Computed values

Ag4SnSb in P4mm
functional: vdW-DF
V/N: 23.2 Å³ per atom

RhNiCuAl3 in No. 99
functional: r2SCAN+rVV10
N(E) within ~0.2 eV of EF: 0.282 states/eV per atom

V2GaC in No. 166
functional: HSE06 hybrid DFT
calculated VBM–CBM gap: 0.00 eV

K2HfNbO6 in No. 225
functional: SCAN
V/N: 13.5 Å³ per atom

ZnSe (zinc(II) selenide), under uniaxial strain of +3% in the [001] direction
functional: r2SCAN+D3(BJ)-ATM
V/N: 22.6 Å³ per atom
measured: unstrained ZnSe (F-43m): volume 22.55 Å³/atom (diffraction)

TaNb2W3 in No. 123
functional: r2SCAN meta-GGA
N(E) within ~0.4 eV of EF: 0.704 states/eV per atom

PbTe (lead(II) telluride) in No. 194
functional: GAM
frequency of the lowest Γ-point optical mode (negative values denote imaginary frequencies): -56.62 1/cm

Hg2Zn3S4Se in No. 160
functional: Stillinger-Weber (force field)
elastic tensor component C44: 23.89 GPa
νH: 0.345
longitudinal wave speed cL in a polycrystal: 4.468 km s⁻¹
transverse sound velocity vt of the polycrystalline aggregate: 2.172 km s⁻¹
Debye temperature ΘD from the average sound velocity: 257.7 K

CrRh2 in No. 194
functional: SG4
N(E) within ~0.2 eV of EF: 0.802 states/eV per atom

WPt3 in No. 221
functional: DFT (PBEsol)
frequency of the lowest Γ-point optical mode (negative values denote imaginary frequencies): 103.2 1/cm

WPtRh in No. 129
functional: DFT (PBEsol)
remark: without LO-TO splitting
highest-frequency Γ mode without LO–TO splitting: 239 1/cm

PbB2SnO6 in No. 148
functional: MACE-MPA-0 (machine-learned potential)
G_Hill: 46.38 GPa
aggregate Young's modulus Y (VRH): 121.9 GPa
elastic tensor component C11: 221.8 GPa
elastic tensor component C12: 79.17 GPa
elastic tensor component C13: 79.84 GPa
elastic tensor component C33: 115.6 GPa